DFT results

r2SCAN predicts that Cl<sub>5</sub>H<sub>4</sub>Li (space group #82) has a magnetic moment per atom of 0.00 μB/atom.

r2SCAN predicts that lithium chloride (space group #216) has a calculated density of 1.72 g/cm3, an energy relative to the most stable decomposition products of 6 meV/atom and a cohesive energy (E<sub>coh</sub>) of 3.50 eV per atom. As measured, LiCl (Fm-3m) has a cohesive energy of 162.6 kcal/mol, or 3.526 eV per atom (298 K). As measured, LiCl (rock-salt, Fm-3m) has a density of 2.068 g/cm³ (298 K).

r2SCAN+rVV10 with independent particles and HSE06's gap predicts that CdNaSb (space group #62) has a high-frequency dielectric constant ε<sub>∞</sub> in the independent-particle approximation of 13.09, a spread of the absorption onset energy E<sub>onset</sub> between polarisations of 0.11 eV, a photovoltaic efficiency limit for an absorber thickness of 500 nm of 16.8 % and an optical absorption coefficient α at 589 nm of 17.53 per μm.

r2SCAN, of the electrons alone, at long wavelengths predicts that AlBeN<sub>2</sub>Na (space group #10) has a refractive index (RI) of 2.011 and a refractive index anisotropy (Δn) of 0.041.

PBEsol, for one domain at 0 K gives sodium trifluorostannate (space group #161) a magnitude of d<sub>33</sub> along [001] of 22.5 pC/N.

r2SCAN+rVV10 gives AsTe4I (space group P3m1) a largest principal effective mass of holes of 0.83 m₀, a hole density-of-states effective mass of 1.72 m₀, a vertical energy spacing from the valence band edge to the next band below of 0.50 eV, a smallest energy separation to the next band among states near the valence band maximum of 0.34 eV and a larger of the average electron and hole effective masses of 0.54 m₀.

r2SCAN+rVV10 predicts that BaLi<sub>2</sub>S<sub>2</sub> (space group #139) has a calculated density of 3.57 g/cm3, an energy relative to the most stable decomposition products of 14 meV/atom and a cohesive energy (E<sub>coh</sub>) of 4.20 eV per atom.

PBEsol predicts that CaN<sub>3</sub>W (space group #1) has a calculated density of 6.65 g/cm3.

r2SCAN+rVV10 predicts that Ba<sub>3</sub>Ir<sub>4</sub>Na (space group #194) has a calculated density of 8.80 g/cm3, a cohesive energy (E<sub>coh</sub>) of 4.84 eV per atom and a density of states at the Fermi level of 0.32 per eV per atom.

r2SCAN+rVV10, averaged at 300 K gives tetragonal rutile stannic oxide an average hole effective mass of 1.56 m₀.

r2SCAN+rVV10 gives galena (PbS) (space group Fm-3m) a calculated density of 7.58 g/cm3 and a cohesive energy (E<sub>coh</sub>) of 3.76 eV per atom. In the lab, it shows a density of 7.58 g/cm³ (galena) and a cohesive energy of 570 kJ/mol (heats of formation).

r2SCAN+rVV10 gives BrCoS (space group #59) an electron effective mass m* of 0.70 m₀.

PET-OMAD gives CuIn<sub>2</sub>LiS<sub>4</sub> (space group #82) a (∂P/∂T)_V at room temperature (MLIP) of 1.17 MPa/K.

PBEsol, Reuss's bound at 300 K predicts that Al<sub>2</sub>Ho (space group #227) has a Reuss-averaged bulk modulus at room temperature (PBEsol) of 83 GPa.

r2SCAN predicts that Ba<sub>2</sub>BiNbO<sub>6</sub> (space group #148) has a largest principal effective mass of holes of 0.53 m₀, a vertical energy spacing from the valence band edge to the next band below of 1.95 eV, a closest approach in energy of the next band to the lowest conduction band in the vicinity of the CBM of 0.28 eV and a smallest energy separation to the next band among states near the valence band maximum of 1.52 eV.

r2SCAN, of the electrons alone, at long wavelengths predicts that ilmenite sodium antimonate has a refractive index anisotropy (Δn) of 0.203 and a refractive index (RI) of 1.765. Experiment gives NaSbO3 (R-3) a size of the birefringence of 0.21 (at 589 nm, optically negative, rotary compensator) and a refractive index of 1.75 (powder, commercial grade, about 95% pure).

HSE06 predicts that bismuth oxysulfide (space group #58) has a computed minimum direct band gap of 1.99 eV.

HSE06 gives MoO<sub>6</sub>Sc<sub>2</sub> (space group #149) a computed E<sub>g</sub> of 3.52 eV.

r2SCAN predicts that lithium tetrahydroborate (space group #19) (remark: without LO-TO splitting) has a top zone-centre optical mode of 2492 cm⁻¹.

r2SCAN+rVV10 predicts that Br<sub>6</sub>KV (space group #205) has a volume of 31.0 Å³ per atom.

r2SCAN gives MgPd2Zn (space group P4/mmm) a calculated density of 8.50 g/cm3, an energy relative to the most stable decomposition products of 14 meV/atom, a cohesive energy (E<sub>coh</sub>) of 3.50 eV per atom and a density of states at the Fermi level of 0.23 per eV per atom.

PET-OMat gives AlGeSiTh (space group #63) a (∂P/∂T)_V at room temperature (MLIP) of 2.54 MPa/K.

phonons alone in PBEsol, at 300 K gives LaPPt (space group #194) an electronic mean free path ℓ at room temperature of 6.6 nm.

r2SCAN+rVV10 gives Au<sub>2</sub>BaO<sub>16</sub>S<sub>4</sub> (space group #97) a computed E<sub>g</sub> of 2.19 eV.